Calculated properties

In the lab, AgF2 (alpha-AgF2, Pbca) shows a band gap of 2.2 eV (ceramic, spectroscopic ellipsometry). Within hybrid DFT (HSE06), AgF₂ (Cmce, orthorhombic) is found to have a computed VBM–CBM gap of 2.65 eV.
BeWN2 (R3m) was studied in DFT (r2SCAN), where its orientationally averaged coefficient of linear thermal expansion α_L at room temperature from fully quasiharmonic r²SCAN calculations equals 5.0 ×10⁻⁶ K⁻¹ and its fraction of the positive contribution to thermal expansion canceled by modes with negative Grüneisen parameters at room temperature (r2SCAN) equals 0.00 %.
Within r2SCAN+U, CaCu2O3 (C2/c) is found to have a computed VBM–CBM gap of 1.60 eV.
ZrWS5 (Pc) was studied in r2SCAN+rVV10, where its theoretical density equals 5.11 g cm⁻³, its energy above the convex hull of competing phases equals 24 meV atom⁻¹ and its E_coh equals 5.44 eV atom⁻¹.
Within DFT (r2SCAN), LaFe₄Al₈ (P1, triclinic) is found to have an E of 183 GPa.
Rb₂Li₅TlCo₆W₄O₂₂ (P3, trigonal) was studied in r2SCAN+U, where its magnetic moment equals 0.00 μB/atom.
Rb₇Mn₂I₁₁ (Cc, monoclinic) was studied in r2SCAN+U+rVV10, where its theoretical density equals 3.76 g cm⁻³ and its energy above the convex hull of competing phases equals 30 meV atom⁻¹.
the KFeO₂(110) surface (I4̄2d, tetragonal) was studied in DFT (r2SCAN), where its surface energy γ equals 1.01 J m⁻².
the WMn₅Al₂(113) surface (P4/mmm, tetragonal) was studied in DFT (r2SCAN), where its vacuum work function equals 4.29 eV.
Within DFT (r2SCAN), NaNi₄O₈ (C2/m, monoclinic) is found to have a theoretical density of 4.18 g cm⁻³, an energy above the convex hull of competing phases of 2 meV atom⁻¹ and an E_coh of 4.37 eV atom⁻¹.
Ca3Zn2O5 (Pmn21) was studied in DFT (r2SCAN), where its magnetic moment equals 0.00 μB/atom.
Within DFT (r2SCAN), Ca₂Y₃Co₅C₅ (P4₂/mmc, tetragonal) is found to have a theoretical density of 4.96 g cm⁻³, an E_coh of 5.41 eV atom⁻¹ and an electronic density of states at the Fermi level N(E_F) of 0.486 per eV per atom.